Ga3AsSb2 in Imm2, applied [010]–[001] shear of +1.8%; r2SCAN; mean NN distance: 2.526 Å; minimum first-shell coordination distance d_min of Ga: 2.453 Å; longest Ga bond length in the first coordination shell: 2.665 Å
AuTe2I in Pmma, -2.4% [010] uniaxial strain; r2SCAN; calculated band gap E_g: 0.00 eV
Mg2Cd2SeTe3 in Amm2, +2% [001] uniaxial strain; PBE; longest Cd bond length in the first coordination shell: 2.861 Å; ⟨ε_⊥⟩: -0.766 %
FeNi4S8 in R-3m; PET-OMat-S (machine-learned potential); isotropic shear modulus μ (Hill approximation): 26.85 GPa; Hill-averaged Young's modulus: 70.03 GPa; elastic tensor component C11: 130.8 GPa; elastic tensor component C12: 55.19 GPa; elastic tensor component C13: 32.93 GPa; elastic tensor component C33: 68.98 GPa
ordered Pd2Ge0.75Si0.25 in P-6m2; r2SCAN; cell volume per atom: 14.8 Å³/atom
ScV2N2Br in P-6m2, +4.5% [1-100] uniaxial strain; PW91; cell volume per atom: 13.6 Å³/atom
VNb2TaO8 in P2/m, +2% [100] uniaxial strain; PBE; length of lattice vector a: 4.939 Å; cell parameter along the c axis: 9.595 Å; crystal density: 6.486 g cm⁻³; mean NN distance: 1.981 Å; ⟨ε_⊥⟩: -0.811 %
C14 YMg2 in P6_3/mmc; r2SCAN; cell volume per atom: 26.0 Å³/atom; vs experiment: volume = 25.65 Å³/atom (diffraction)
Zn3S2Se in C222, -2.4% [010] uniaxial strain; PET-MAD-S 1.6+D3(BJ) (machine-learned potential); E_strain: 3.371 meV per atom; longitudinal stress in uniaxial tension (+) or compression (−): -2.449 GPa
IrPtGe2 in Pmc2_1; PBE; longest Ge bond length in the first coordination shell: 3.021 Å
In6Te2Se3S in Cm; r2SCAN+D3(BJ); hole conductivity effective mass (directional harmonic mean): 0.255 m_e
Ni6BSn2 in P-62m; LDA; formation energy: -0.23 eV atom⁻¹
TaNbMo3 in Cm; PW91 (remark: doubtful: it includes the strain energy of another functional's geometry); formation energy: -0.11 eV atom⁻¹
ZrNb2N3 in I4/mmm; optB88-vdW (remark: doubtful: it includes the strain energy of another functional's geometry); formation energy: -1.45 eV atom⁻¹
MgZn2Te3 in Imm2, +3% (001) biaxial strain, out-of-plane dimension fixed; PBEsol (remark: doubtful); ⟨ε_∞⟩: 7.837; direction-averaged n(0): 2.800
CsRbHfF6 in P3m1; PET-MAD-S 1.6 (machine-learned potential); cell volume per atom: 18.3 Å³/atom